Simulation summary

spinel magnesium orthosilicate, +1.6% [001] uniaxial strain
functional: DFT (PBEsol)
remark: doubtful
hole eff. mass (directional harmonic avg.): 6.005 m0

hafnium scandium nitride HfScN2 (space group P4/nmm, tetragonal), m/n superlattice, m = 2, n = 2
functional: revPBE
density of states within about 0.4 eV of the Fermi energy: 0.217 states/eV per atom

W-Ta compound W7Ta (space group P-4m2, tetragonal)
functional: PET-MAD-S 1.6 (machine-learned potential)
elastic modulus C44: 97.82 GPa
Hill-averaged Poisson ratio: 0.279
polycrystalline longitudinal sound velocity: 4.599 km/s
polycrystalline shear wave velocity: 2.546 km/s
Debye temperature from elastic constants: 332.2 K

rock-salt yttrium monosulfide (space group Fm-3m, cubic)
functional: DFT (PBEsol)
remark: doubtful
electron-phonon coupling parameter: 0.604

germanium carbide (space group R-3m, rhombohedral), +3% [1-100] uniaxial strain
functional: PET-MAD-S 1.6 (machine-learned potential)
volume: 13 Å³ per atom

rock-salt lithium fluoride
functional: DFT (PBE)
GH: 46.74 GPa
aggregate Young's modulus Y (VRH): 113.9 GPa
elastic modulus C11: 110.0 GPa
elastic modulus C12: 46.14 GPa
elastic modulus C44: 60.38 GPa
lab value: shear modulus 51.5 GPa (treated as isotropic solid), Young's modulus 91 GPa, C11 119 GPa (NaCl type, single crystal), C12 47.7 GPa (NaCl structure), C44 62.8 GPa (single crystal, 300 K)

SbCuS2 (space group P3m1, trigonal)
functional: PET-MAD-S 1.6 (machine-learned potential)
volume: 21 Å³ per atom
lab value: SbCuS2 (Pnma): volume 20.70 Å³/atom (diffraction)

BeZnSeTe (space group P3m1, trigonal), +0.75% (0001) biaxial strain
functional: DFT-LDA
strain energy per atom: 0.899 meV atom⁻¹
mean in-plane stress σ∥ (positive = tensile): 1.095 GPa